{"compound": "LaAg2Ga2", "space_group": "I4/mmm, no. 139", "method": "SCAN+rVV10", "volume [Å³ per atom]": 20.5}
{"compound": "U2Cu2In", "space_group": "P4/mbm, no. 127", "method": "MACE-MPA-0 (machine-learned potential)", "remark": "not the ground state", "volume [Å³ per atom]": 20.4}
{"compound": "Ti3Mo", "space_group": "Cmcm, no. 63", "method": "EAM (force field)", "volume [Å³ per atom]": 17.2}
{"compound": "CuNbMo14", "space_group": "Cmmm, no. 65", "system": "at a pressure of 6 GPa", "method": "GGA-PBEsol", "volume [Å³ per atom]": 15.0}
{"compound": "Mg3Lu4Al", "space_group": "P4/mmm, no. 123", "system": "(001) biaxial strain, ε = +1.2%", "method": "r²SCAN+D3(BJ)+SOC", "volume [Å³ per atom]": 24.1}
{"compound": "ferroelectric LiTaO3", "system": "uniaxial [1-100] strain of -1%", "method": "GGA-PBEsol", "volume [Å³ per atom]": 10.5, "observed": "unstrained LiTaO3 (R3c): volume 10.57 Å³/atom (293 K, diffraction)"}
{"compound": "cubic double perovskite Ba2UZnO6", "method": "GGA-PBEsol", "volume [Å³ per atom]": 14.5}
{"compound": "2H-ScCuO2", "system": "uniaxial [0001] strain of +0.75%", "method": "GGA-PBEsol", "volume [Å³ per atom]": 12.6, "observed": "unstrained ScCuO2 (P63/mmc): volume 12.78 Å³/atom (11 K, diffraction)"}
{"compound": "SrPdBr6", "space_group": "R-3", "method": "GGA-PBEsol", "volume [Å³ per atom]": 29.2}
{"compound": "LaMoO4", "space_group": "I41/amd", "method": "MACE-MPA-0 (machine-learned potential)", "volume [Å³ per atom]": 16.9}
{"compound": "ZrW2", "space_group": "P63/mmc, no. 194", "method": "SevenNet-0 (machine-learned potential)", "volume [Å³ per atom]": 18.9, "observed": "ZrW2 (Fd-3m): volume 18.40 Å³/atom (diffraction)"}
{"compound": "PdRu6", "space_group": "R-3m, no. 166", "method": "GFN1-xTB (tight binding)", "volume [Å³ per atom]": 14.4}